According to r2SCAN+rVV10, Ag_Pd in LaYPd2 (No. 123) (1 out of 16) has an average DOS within approximately ±0.4 eV of the Fermi level of 0.744 states/eV per atom.
At the HSE06 level, As_S in a sheet of Hf2SSe3 (12.5% As doping) shows a vacuum work function of 6.03 eV.
According to r²SCAN, Cs2KRbTe6 (No. 8) has a V/N of 43.7 Å^3/atom.
According to r²SCAN, CaCu3Ir4O12 (No. 204) has an average DOS within approximately ±0.4 eV of the Fermi level of 0.650 states/eV per atom.
According to TPSS, Hg substituting for Zn (next to 4 S) in CdZnSSe (P-4m2) (1 in 8) has a calculated largest spacing between adjacent energy levels near the Fermi level of 1.056 eV and a calculated energy separation between the highest filled and lowest empty states of 1.056 eV. In experiments on Cd0.5Zn0.5S0.5Se0.5 (wurtzite, P63mc), the band gap is 2.43 eV (film, 300 K, optical transmission).
At the LDA level, the BaZnTiSe4 (100) surface (No. 125) (12.2 Å thin film) (remark: doubtful: it includes the strain energy of another functional's geometry) shows a surface energy per unit area of 0.35 J/m^2.
At the SOGGA level, the V3WAl2C2 (11-20) surface (No. 156) (4.4 Å thin film) shows a vacuum work function of 4.04 eV.
At the HSE06 level, V_N[0] (site 2 of 3) in Ta4Nb4CN3 (No. 156) (48-atom supercell) shows an average DOS within approximately ±0.4 eV of the Fermi level of 0.393 states/eV per atom.
At the PBEsol+DMFT level, N substituting for C (site 1 of 3) in Zr4NbC5 (R-3m) (20% N) shows a largest long-lived d-shell local moment in the paramagnetic state of 0.000 μ_B and a largest instantaneous d-electron local moment of 1.651 μ_B.
At the PBEsol level, S_N (site 1 of 2) in ScHf5N6 (No. 12) (1 out of 18) shows an average DOS within approximately ±0.4 eV of the Fermi level of 0.302 states/eV per atom.
At the HSE06 level, C_i[0] in Zr2Ru3In (No. 123) (24-atom supercell) shows an average DOS within approximately ±0.4 eV of the Fermi level of 0.234 states/eV per atom.
At the PBEsol level, YPd5Ga (No. 123) shows an average DOS within approximately ±0.4 eV of the Fermi level of 0.462 states/eV per atom.
At the HISS+SOC level, a nanosheet of MoSSe (No. 58) (1-layer slab) shows a VBM depth below vacuum of 6.02 eV.
According to HSE06, the LaIrSbO (100) surface (No. 129) (8.4 Å thin film) (remark: doubtful: it includes the strain energy of another functional's geometry) has a surface energy per unit area of 0.99 J/m^2.
According to PBEsol, Fe_P in Mg2PN3 (No. 36) (1 out of 6) has a total spin moment m_s of the cell of 1 μ_B and a maximum spin magnetic moment on a single atom of 0.669 μ_B.
At the rev-vdW-DF2 level, Pb substituting for Zr in rock-salt ZrC (Fm-3m) (1 in 16) shows an average DOS within approximately ±0.4 eV of the Fermi level of 0.214 states/eV per atom.
At the TASK level, Nb_Ta in TaAt4 (No. 12) (12.5% Nb doping) shows a calculated largest spacing between adjacent energy levels near the Fermi level of 0.616 eV and a calculated energy separation between the highest filled and lowest empty states of 0.616 eV.
At the HSE06 level, the RaCd2P2 (100) surface (No. 139) (8.5 Å thin film) shows a surface energy per unit area of 0.71 J/m^2.
At the MACE-MPA-0 (machine-learned potential) level, TaNb3Co12 (Im-3m) shows a polycrystalline transverse sound velocity of 3.345 km s⁻¹ and an elastic Debye temperature θ_D of 483.5 K.
According to PBEsol, As_S in CsYbS2 (No. 194) (1 out of 16) has an energy of substitution of 2.49 eV.
According to RS-DDH, N_O (site 6 of 7) in Zn2SeMoO7 (No. 4) (1 out of 28) has a calculated energy separation between the highest filled and lowest empty states of 3.417 eV, a total spin moment m_s of the cell of 1 μ_B and a maximum spin magnetic moment on a single atom of 0.650 μ_B.
At the r²SCAN level, Sr2Pd5AuGa2 (No. 99) shows an E_form of -0.66 eV/atom.
According to PBEsol, V_N[0] (site 3 of 5) in Hf5TiCN5 (No. 6) (24-atom supercell) has an average DOS within approximately ±0.4 eV of the Fermi level of 0.304 states/eV per atom.
At the r²SCAN level, Ta_V in NaZr2VF11 (No. 12) (1 out of 4) shows a total spin moment m_s of the cell of 6 μ_B and a maximum spin magnetic moment on a single atom of 2.402 μ_B.